Computed values

Calculations on MgZnO2 (space group R3m) (+1.6% biaxial strain in the (0001) plane) with DFT-PBE yield a volume of 13 Å3/atom. Calculations on ordered Sn$_{0.25}$Ge$_{0.5}$Si$_{0.25}$O$_{2}$ (space group Immm) (uniaxially strained by +1.5% along [001]) with SevenNet-0 (machine-learned potential) yield a volume of 10 Å3/atom. Calculations on C15 V$_{2}$Zr (space group Fd$\bar{3}$m) with PET-OMat-S (machine-learned potential) yield a volume of 17 Å3/atom. In experiments on V2Zr (Fd-3m), the volume is 17.15 Å³/atom (diffraction). With MACE-MPA-0 (machine-learned potential), we obtain for ZnNi$_{2}$La (space group P6$_{3}$/mmc) ((0001) plane strained biaxially by -2.4%) a volume of 16 Å3/atom. With MS2, we obtain for Ga$_{6}$PdNa (space group P4/mmm) a volume of 19 Å3/atom. Calculations on ordered MgS$_{0.25}$Se$_{0.75}$ (space group P$\bar{6}$m2) with DFT (LDA) yield a volume of 23 Å3/atom. With DFT (LDA), we obtain for ordered Si$_{3.5}$Ge$_{0.5}$C$_{3}$ (space group R3m) (P = 1 GPa) a volume of 12 Å3/atom. Calculations on CdPdMgCa$_{2}$ (space group Imm2) with PET-OMat-S (machine-learned potential) yield a volume of 26 Å3/atom. Calculations on Zr$_{3}$SrBa$_{2}$O$_{9}$ (space group Pmm2) with DFT-PBE yield a volume of 15 Å3/atom. With DFT-PBE, we obtain for LaB3O6 (space group C2) a volume of 12 Å3/atom. Experimentally, LaB3O6 (C2/c) has a volume of 10.60 Å³/atom (diffraction). With DFT-PBEsol, we obtain for ordered NbAs$_{0.75}$P$_{0.25}$ (space group C2) ((010) plane strained biaxially by -1.6%) a volume of 16 Å3/atom. Calculations on B20 CoSi with GFN1-xTB (tight binding) yield a volume of 11 Å3/atom. Calculations on ZnMg$_{5}$O$_{6}$ (space group Cmmm) (P = 12 GPa) with SevenNet-0 (machine-learned potential) yield a volume of 9 Å3/atom. Calculations on WTa (space group Cmmm) ((001) plane strained biaxially by -1.2%) with DFT-PBEsol yield a volume of 16 Å3/atom. Calculations on TaSi$_{3}$C$_{4}$ (space group P3m1) with GFN1-xTB (tight binding) yield a volume of 12 Å3/atom. With DFT-PBE, we obtain for NiRuHf$_{2}$ (space group P4/mmm) a volume of 17 Å3/atom. With DFT-PBE, we obtain for ordered W$_{0.5}$Mo$_{0.5}$Ge$_{0.5}$Si$_{1.5}$ (space group Amm2) a volume of 14 Å3/atom. With PET-OMat-S (machine-learned potential), we obtain for WCoSr$_{2}$O$_{6}$ (space group I4/m) a volume of 13 Å3/atom. Experimentally, WCoSr2O6 (P21/c) has a volume of 12.39 Å³/atom (diffraction). Calculations on Fe2Co3Pt3 (space group R-3m) with EAM (force field) yield a volume of 12 Å3/atom. With DFT (LDA), we obtain for MnMg$_{3}$ (space group Pm$\bar{3}$m) a volume of 18 Å3/atom. With RPBE, we obtain for ordered Cd$_{0.5}$Zn$_{0.5}$S (space group P$\bar{4}$m2) ((110) plane strained biaxially by +0.5%) a volume of 24 Å3/atom. With GFN1-xTB (tight binding), we obtain for Al10P8SbAs (space group Pm) a volume of 22 Å3/atom. Calculations on In3GaN4 (space group P3m1) with DFT-PBE yield a volume of 15 Å3/atom. With PBE+U, we obtain for VTlGdO$_{4}$ (space group Pnma) a volume of 15 Å3/atom.